Cs₂RbAu₃As₂ (space group No. 166) was studied in r2SCAN+rVV10, where its compression modulus equals 24 GPa.
Within r2SCAN+U, heterosite FePO₄ is found to have a compression modulus of 61 GPa. In the lab, FePO4 (P3121) shows a bulk modulus of 24.2 GPa (high-pressure neutron powder diffraction).